Calculated properties

[DFT-PBEsol] LiCa₂NS (P4/mmm): B0 = 68 GPa
[r2SCAN+D3(BJ)-ATM] KZn₂BO₃Cl₂ (R32): static k value = 4.9
[DFT-r2SCAN] AlAsO₄ (I4̄): B0 = 22 GPa; vs experiment: AlAsO4 (low-quartz type, P3121): bulk modulus 36 GPa (single crystal, single-crystal X-ray diffraction in diamond-anvil cell)
[DFT-r2SCAN] SnTe (Pnma), -2% (100) biaxial strain: electronic DOS in a window of about ±0.2 eV centered on the Fermi energy = 0.030 states/eV per atom
[DFT-HSE06] BeZnTe₂ (P4̄m2): computed band-gap energy = 2.55 eV
[DFT-PBEsol] IrRh (R-3m): θD from elastic constants = 474.9 K
[optB88-vdW] monoclinic InSe (C2/m), +2.25% shear strain between [010] and [100]: total energy per atom referenced to zero strain = 0.912 meV per atom, shearing stress = 0.466 GPa
[MACE-MPA-0 (machine-learned potential)] Al₅P₃AsSb (R3m): enthalpy of formation = -0.46 eV per atom
[PET-OMat-S (machine-learned potential)] Ta₃VCr₈ (P4̄m2): enthalpy of formation = -0.08 eV per atom
[DFT-PBEsol] MgTaPt₂ (P4/mmm): C13 = 127.9 GPa, C33 = 248.1 GPa, C44 = 118.1 GPa, Drude plasma energy ħω_p averaged over directions = 5.770 eV, ħω_p,ab = 5.599 eV, c-axis unscreened plasma energy = 6.098 eV
[HSEsol] Ru₃Zn₂Ge (P2/m): electronic DOS in a window of about ±0.4 eV centered on the Fermi energy = 0.740 states/eV per atom
[DFT (LDA)] CsInBr2 (C2/c) (remark: doubtful: it relaxed to a cell whose proportions differ from the given one's by over 8%): enthalpy of formation = -1.40 eV per atom
[DFT-PBEsol] Y₃Ru₂Ga (P4/mmm): C33 = 134.0 GPa, C44 = 42.64 GPa, Drude plasma energy ħω_p averaged over directions = 5.183 eV, ħω_p,ab = 5.661 eV, c-axis unscreened plasma energy = 4.063 eV, direction-averaged ρλ = 11.53 10⁻¹⁶ Ω m²
[optB86b-vdW] SiGe3 (R3m): enthalpy of formation = 0.02 eV per atom
[DFT (LDA)] MnAgAu₂S₄ (I4̄2m) (remark: doubtful: it includes the strain energy of another functional's geometry): mixing energy relative to MnAg₃S₄ and MnAu₃S₄ in the I4̄2m structure = -4.527 meV per atom
[PET-OMat-S (machine-learned potential)] InAl₂P₂Sb (Cm): enthalpy of formation = -0.29 eV per atom
[mBEEF] Ba₂OsBiO₆ (R3̄), at 6 GPa (remark: not the ground state): max. atomic spin moment ms = 2.088 μ_B
[TM] In₃BP₃Sb (Amm2): average volume per atom = 23.3 Å3/atom
[r2SCAN+D3(BJ)] Sb₄O₂S₂TeSe (Cm): enthalpy of formation = -0.66 eV per atom
[DFT-PBEsol] ordered ZnSe₀.₈Te₀.₂ (I4̄m2), +2% biaxial strain in (100), no Poisson relaxation (remark: without LO-TO splitting): highest optical phonon frequency at Γ = 223 cm^-1
[DFT-PBEsol] BaSrGa₄O₈ (F4̄3m): B0 = 140 GPa
[DFT-r2SCAN] MgGa2SiN4 (I-42m), at 9 GPa: length of lattice vector a = 4.481 Å, c lattice constant = 8.360 Å, calculated density = 4.904 g/cm³, mean nearest-neighbour distance = 1.818 Å, shortest Si nearest-neighbour distance = 1.732 Å, longest Si–neighbour distance in the first coordination sphere = 1.732 Å
[DFT (LDA)] Nb₄Co₃Ir (I4/mmm), uniaxial strain ε = -3% along [110]: average volume per atom = 13.9 Å3/atom
[DFT-r2SCAN] BaScAgS₂Se (Cmcm), at 1 GPa: computed band-gap energy = 1.38 eV
[MACE-MPA-0 (machine-learned potential)] YRhAuCu (Pmmm): average volume per atom = 17.4 Å3/atom
[DFT-PBEsol] CaCu₂GaAl (I4̄m2): electronic DOS in a window of about ±0.2 eV centered on the Fermi energy = 0.468 states/eV per atom, Hill shear modulus = 33.65 GPa, VRH Young's modulus = 88.52 GPa, C11 = 117.4 GPa, C12 = 50.79 GPa, C13 = 67.06 GPa
[HSE06+BSE] Na2GaAlO4 (I-4): 589 nm refractive index with excitonic contributions included = 1.784
[DFT-HSE06] Y3LuB4 (Cm) (remark: without LO-TO splitting): highest optical phonon frequency at Γ = 916 cm^-1
[DFT-PBEsol] MgHgTe2 (I-42d): average volume per atom = 33.9 Å3/atom
[DD-r2SCANH] ordered Sc₀.₅In₀.₅N (Pmmn), ε = -3% along [001], all other strain components zero: computed smallest direct gap = 3.462 eV
[r2SCAN+rVV10] CdSnS₂ (Amm2), cell parameters taken from PbSnS₂: mean nearest-neighbour distance = 2.572 Å, average of the 5 shortest interatomic distances from the Cd site = 2.838 Å
[DFT (LDA)] RuNi (P3m1) (remark: doubtful: it includes the strain energy of another functional's geometry): enthalpy of formation = 0.17 eV per atom